Cs2BeO2 [No. 14] by diffusion Monte Carlo on cohesion (with LDA's fixed nodes) => cohesive energy by diffusion Monte Carlo 4.054 eV per atom
Ca2MnTaO6 [No. 11] by r²SCAN => volume 11.8 Å³/atom
CrWO4 [Cmmm] by PBEsol+DMFT at 600 K => magnetic ions' share of the states at the poorer edge of the gap by DMFT, taken as 0 if there is no gap or a wide band sets it 0.00 %
Rb2CaF4 [No. 139] by r2SCAN+rVV10 => bulk modulus 44 GPa
zincblende CdS by r2SCAN+rVV10 => formation energy -0.79 eV/atom; vs measured: formation enthalpy -148 kJ/mol, or -0.765 eV per atom (give or take 0.022, at 298 K, by oxide melt solution calorimetry)
BaGa4Se7 [Pc] by the Wannier-Mott model (on r2SCAN's masses and permittivity) (remark: by the Wannier-Mott model) => calculated binding energy of the exciton that the optical gap counts 0.05 eV
Nb4CoSi [No. 124] by GGA-PBEsol => net magnetic moment 0.00 μB/atom
warwickite-type MgFeO(BO3) by the RPA on the spins' coupling (on r2SCAN+U's orbitals) => lead of parallel spins by the RPA -26 meV per magnetic atom
Al2VO5 [No. 63], bands: r2scan by constrained RPA (on r2SCAN's bands without spin) => repulsion U in the frontier d bands by constrained RPA 4.2 eV, Hund's coupling J in the frontier d bands by constrained RPA 0.42 eV, ratio U/W of the frontier d bands by constrained RPA 1.91, ratio of the cost of moving an electron between two ions to its orbitals' spread by hopping 4.15
SrB2O4 [Pbcn] by r²SCAN => volume 12.3 Å³/atom; vs measured: volume 12.26 Å³/atom (293 K, diffraction)
rhombohedral SbI3 [No. 148] by r2SCAN+rVV10 => bulk modulus 13 GPa
Zr5ZnPb3 [No. 193] by r²SCAN => net magnetic moment 0.00 μB/atom
VMn3P4 [Pm] by r²SCAN => shear modulus 95 GPa, Young's modulus 171 GPa
Cs2Ba2O3 [P21/c] by r²SCAN => shear modulus 8 GPa, Young's modulus 23 GPa
Ti3CuGa2 [No. 65] by r²SCAN => volume 15.2 Å³/atom
Ti3Nb3Sn2 [No. 155], (0001) facet by r²SCAN => surface energy 1.86 J/m2
MgAu2SnS4 [P-42m] by AFQMC on cohesion (against r2SCAN) => correction by AFQMC to the cohesive energy 0.06 eV per atom
MnAl2Si [P63/mmc] by OFR2 => net magnetic moment 0.00 μB/atom
Mg4MnTe5 [No. 82] by r2SCAN+rVV10 (remark: the magnetic order is undecided) => net magnetic moment 0.50 μB/atom
LaPt3P [I4mm] by r²SCAN => volume 18.3 Å³/atom
ferberite (FeWO4) by HSE => calculated band gap 2.36 eV
Fe2CoB2 [P4/mbm] by r²SCAN => largest atomic moment 2.36 μB, magnetisation 1.68 T, size of the spin polarisation at Fermi level 45 %, lead of parallel spins over the best other order 118 meV per magnetic atom
Ti3PtN [No. 221] by r²SCAN => net magnetic moment 0.00 μB/atom
CrO(PO4) [No. 85] by HSE06+D3 => calculated least direct gap 3.65 eV, density 3.45 g/cm³, energy above competing phases 90 meV/atom
Sc3Cu2Ga [No. 164], (10-18) facet by r²SCAN => surface energy 1.53 J/m2
ZrNiIr [No. 74] by the RPA on formation and cohesion (on r2SCAN's orbitals) (remark: from hcp Zr) => formation energy by the RPA -0.639 eV per atom
Sc2(SeO3)2(SeO4) [No. 14] by r2SCAN+rVV10 => density 3.74 g/cm³, energy above competing phases -19 meV/atom, cohesive energy 4.89 eV/atom
orthorhombic perovskite BiInO3 [No. 33], gap: HSE06, wavelength: 589, thickness: 500 by r2SCAN with spin-orbit coupling, by independent particles and with the shift to HSE06's gap, where absorption reaches 1 per μm (remark: by direct transitions alone, 0.09 eV above the indirect gap) => photon energy at which absorption reaches 1 per μm with spin-orbit coupling 3.86 eV
ScFe6Sn6 [P6/mmm] by r²SCAN => shear modulus 65 GPa, Young's modulus 163 GPa
V8N [P42/mnm], (001) surface by r²SCAN => work function 3.66 eV
GdAlO3 perovskite [Pnma], (121) surface by r²SCAN => ionization energy 6.63 eV
HfSi2O6 [C2/c] by r²SCAN => volume 12.7 Å³/atom